Q: What does HSE06@PBE give for CdI2-type MgBr2?
A: The computed band gap is 5.55 eV.
When it is measured, the band gap is 8.2 eV.

Task: estimate the HSE06@PBE result for a sheet of δ-GaSe (P63mc) (2 layers).
Answer: computed band gap 2.20 eV
As measured, GaSe (P63mc) has a band gap of 3.5 eV (film, 1 layer, 77 K, scanning tunnelling spectroscopy).

Task: estimate the HSE06@PBE result for a 2D sheet of monoclinic ordered GeS0.5Se0.5 (#11) (2-layer-thick film).
Answer: computed band gap 1.73 eV
As measured, bulk GeS0.5Se0.5 (alloy, Pnma) has a band gap of 1.28 eV (optical absorption).

Q: What does RPBE give for orthorhombic MoGeSi (#65)?
A: The computed band gap is 0.00 eV.